First-principles data

Formula  Space group  Case  Functional  Remark  Volume [Å³/atom]  observed
ordered Mg0.5Zn0.5Se  Cm  -  r2SCAN meta-GGA  -  24  -
S  P3221  -  DFT (PBE)  doubtful  34  S (Fddd): volume = 25.78 Å³/atom (diffraction)
Cu2Cr3SbO8  R-3m  -  PBE+U  -  12  -
K2NaWF6  Fm-3m  -  DFT (PBE)  -  16  -
Cd3P2  Pn-3m  -  DFT (PBEsol)  -  24  volume = 22.25 Å³/atom (diffraction)
PdCo  C2/m  -  MACE-MPA-0 (machine-learned potential)  -  13  -
Pb7S5Te2  C2/m  -0.75% axial strain in the [010] direction  DFT (PBEsol)  -  28  -
ordered Si0.5Ge0.5  P63/mmc  -  GFN1-xTB (tight binding)  -  19  -
ZrSi5N8  R-3m  -  DFT (PBEsol)  -  9  -
cubic SrSnO3  Pm-3m  -  PET-OMAD-S (machine-learned potential)  -  13  SrSnO3 (Pnma): volume = 13.07 Å³/atom (diffraction)
inverse Heusler Fe2NiSi  -  at a pressure of 5 GPa  PET-OMat-S (machine-learned potential)  -  11  -
MoSeTe  P-6m2  -  rVV10  -  24  -
Li6O2ClBr  P4/mmm  +2% biaxial strain in the (001) plane  DFT-LDA  -  11  -
ordered W0.5Mo0.5S2  P-6m2  +0.5% axial strain in the [0001] direction  r²SCAN+D3(BJ)  -  18  -
Y3Pd4  R-3  -  MEAM (force field)  -  20  -
ZnTlGaO4  R3m  -1% axial strain in the [11-20] direction  PET-OMAD-S (machine-learned potential)  -  12  -